potassium triniobate (KNb3O8) (space group #14) / Boltzmann equation in r2SCAN / r2SCAN BTE coherent share of κ_lat at 300 K 31.40 % / ratio of the largest to the smallest principal lattice thermal conductivity at 300 K calculated with r2SCAN 2.24 / r2SCAN phonon thermal conductivity κph in the direction of poorest heat conduction at 300 K 1.41 W/(m K) / mode-averaged phonon linewidth normalized by frequency at 300 K with the r2SCAN meta-GGA 2.8 % / Tr(κL)/3 at 300 K from DFT (r2SCAN) and the Boltzmann transport equation 2.20 W/(m K)
UNi4Cu (space group #216) / Meep, on r2SCAN / wire-grid extinction ratio (ER) at λ = 248 nm 28.7 dB / 248 nm transmittance as a wire-grid polarizer 48 %
Sr3ZnAl4 (space group #186), spin-orbit: if heavy / r2SCAN / electrical resistivity of a square nanowire 8 nm wide at 300 K (r2SCAN, with any SOC correction) 61.8 micro-ohm cm
SrZn2Al4 (space group Cmmm) / r2SCAN+rVV10 / ΔEf -0.20 eV per atom
KAlTe2 (space group I4/mcm) / r2SCAN / bulk modulus B0 21 GPa
Ti5Ru (space group #123), (110)-oriented surface / r2SCAN / electron work function 4.20 eV
InSe2 (space group #12) / r2SCAN+rVV10 / volume 26.1 Å3/atom
sodium tetrachloroindate (NaInCl4) (space group #12) / PBEsol, with the gap widened to HSE06's / optical dielectric constant ε∞ with the gap opened to match HSE06 2.8 / total (electronic + ionic) dielectric constant with the gap shifted to that of HSE06 6.1
SrGa4Se7 (space group #31) / Boltzmann equation in r2SCAN+rVV10 / r2SCAN BTE coherent share of κ_lat at 300 K 15.65 % / κL anisotropy (max/min) at 300 K from the r²SCAN phonon BTE 2.06 / smallest principal value of the lattice thermal conductivity tensor at 300 K from the Boltzmann transport equation with r²SCAN 0.59 W/(m K) / mean relative phonon linewidth at 300 K (BTE, r2SCAN) 2.08 % / Tr(κL)/3 at 300 K from DFT (r2SCAN) and the Boltzmann transport equation 0.96 W/(m K)
Li2ErCuBr6 (space group C2) / r2SCAN+rVV10 (remark: 4f moments left out) / net spin moment 0.00 Bohr magnetons per atom
PtPb (space group P63/mmc), (20-21) surface / r2SCAN / electron work function 4.24 eV
Ca3Sn2O7 (space group Cmc21) / Meep, on r2SCAN with the gap of HSE06 / wire-grid extinction ratio (ER) at λ = 193 nm 9.4 dB / 193 nm transmittance as a wire-grid polarizer 57 %
CoSc7Cl12 (space group #148) / r2SCAN+rVV10 / net spin moment 0.00 Bohr magnetons per atom
SnVO4 (space group #65) / HSE06 / mean free path above which phonons carry half of the heat at 300 K (Boltzmann transport, HSE06) 24.4 nm / HSE06-BTE ratio of four-phonon to total scattering for heat-conducting modes at T = 300 K 8.3 % / fraction of bulk lattice thermal conductivity retained at a grain size of 50 nm at 300 K (HSE06) 58.7 %
HoPtGe (space group #62) / r2SCAN (remark: 4f moments left out) / net spin moment 0.00 Bohr magnetons per atom
Mg3Rh4Al (space group Im-3m) / r2SCAN / ΔEf -0.68 eV per atom
Sc3ZrCu2 (space group #123) / r2SCAN+rVV10 / net spin moment 0.00 Bohr magnetons per atom
double perovskite LiSm2OsO6, (011)-oriented surface / r2SCAN / surface energy per unit area 1.17 J/m²
Cu2SiTe3 (space group #36) / r2SCAN+rVV10 / net spin moment 0.00 Bohr magnetons per atom
cadmium silicon phosphide chalcopyrite, temperature: 300, grain: 1 / r2SCAN / largest principal value of the r2SCAN BTE lattice thermal conductivity tensor at 300 K 13.37 W/(m K) / directionally averaged lattice thermal conductivity κl at 300 K for a monoisotopic composition (Peierls–Boltzmann equation, r2SCAN) 13.33 W/(m K) / four-phonon contribution to the total scattering rate of heat-carrying phonons at 300 K (BTE, r2SCAN) 10.1 % / phonon mean free path at which the normalized cumulative κL reaches 0.5 (BTE with r2SCAN, T = 300 K) 401.4 nm / lattice thermal conductivity along the a axis at 300 K from the Boltzmann transport equation with r2SCAN 13.37 W/(m K) / κph(300 K) parallel to b from the Peierls–Boltzmann equation at the r²SCAN level 13.37 W/(m K); vs lab value: thermal conductivity 13.6 W/(m K) (chalcopyrite, single crystal)
Zn2GeTe4 (space group #121) / r2SCAN / largest principal value of the r2SCAN BTE lattice thermal conductivity tensor at 300 K 5.61 W/(m K)
Li3Ta4O12 (space group #1) / r2SCAN (remark: without LO-TO splitting) / highest-frequency Γ mode without LO–TO splitting 933 cm⁻¹
CdGa9Sb9Se (space group R3m) / HSE06+D3 / volume 27.6 Å3/atom
perovskite dysprosium indate / HSE06 (remark: 4f moments left out) / net spin moment 0.00 Bohr magnetons per atom
dysprosium chloride (DyCl3) (space group #12) / r2SCAN+rVV10 / volume 29.8 Å3/atom; vs lab value: DyCl3 (Cmcm): volume 23.97 Å³/atom (diffraction)
Cu2MgGeTe4 (space group I-42m) / r2SCAN / electronic part of the relative permittivity (εel) 12.63 / lowest optical phonon frequency 50 cm⁻¹ / highest zone-centre phonon wavenumber with the longitudinal-optical (LO) correction 269 cm⁻¹ / maximum principal refractive index n_max 3.77 / average Ge BEC 2.19 e
Sc2GeSe (space group #166) / r2SCAN / λ⟨ω²⟩ (r2SCAN, with any SOC correction) 79 meV² / ω_log (r2SCAN, with any SOC correction) 21.8 meV
LiTaO2 (space group #194) / G0W0@r2SCAN (with r2SCAN's spin-orbit coupling added) / calculated direct bandgap Eg,dir (G0W0 with SOC) 2.62 eV / smallest vertical gap minus band gap by single-shot GW including spin-orbit effects 0.00 eV
Ca2Pd2Bi (space group #71) / r2SCAN, from the optical spectrum / Drude plasma energy ħω_p 3.76 eV
sodium trititanate (Na2Ti3O7) (space group #11) / r2SCAN / volume 12.1 Å3/atom; vs lab value: volume 12.16 Å³/atom (diffraction)
GaPbBi (space group #107) / r2SCAN+rVV10, with independent particles / k_film(193 nm) 2.01 / n (film, λ = 193 nm) 0.37 / thickness giving an optical density (OD) of 3 at a wavelength of 193 nm 60 nm
KHg(OCN)3 (space group Pnma) / HSE06 / volume 17.6 Å3/atom; vs lab value: volume 16.33 Å³/atom (diffraction)